Simulation summary

Ba₂ClF₃ (space group P4mm, no. 99)
functional: r2SCAN+rVV10
volume per atom: 20.9 Å3/atom

HfHgF₆ (space group R3̄, no. 148)
functional: r2SCAN0
volume per atom: 18.4 Å3/atom

Ta₂ZrZnO₈ (space group P2, no. 3)
functional: r²SCAN
volume per atom: 11.7 Å3/atom

Bi₂AuLu₃Tm₃ (space group P6̄2m, no. 189)
functional: r²SCAN
volume per atom: 26.9 Å3/atom

KNiCl3 (space group R-3)
functional: r²SCAN
volume per atom: 24.7 Å3/atom
expt.: KNiCl3 (P63cm): volume 23.80 Å³/atom (diffraction)

tetradymite-type Hf2PTe2 (space group R-3m)
functional: r2SCAN+rVV10
volume per atom: 24.7 Å3/atom

MnAsF₈ (space group C2, no. 5)
functional: r2SCAN+U
volume per atom: 12.4 Å3/atom

BaZnH4 (space group F-43m)
functional: r²SCAN
volume per atom: 14.7 Å3/atom

Sb₄As₂Te₃ (space group P3̄m1, no. 164)
functional: r2SCAN+rVV10
volume per atom: 29.4 Å3/atom

CuGeO3 (space group P2/m)
functional: r²SCAN
volume per atom: 9.8 Å3/atom
expt.: CuGeO3 (Pmma): volume 11.98 Å³/atom (diffraction)

K₂TiTe₃O₉ (space group P6₃/m, no. 176)
functional: r²SCAN
volume per atom: 19.8 Å3/atom

FeBr₂ (space group Pnnm, no. 58)
functional: r2SCAN+U+rVV10
volume per atom: 24.6 Å3/atom
expt.: FeBr2 (P-3m1): volume 25.63 Å³/atom (293 K, diffraction)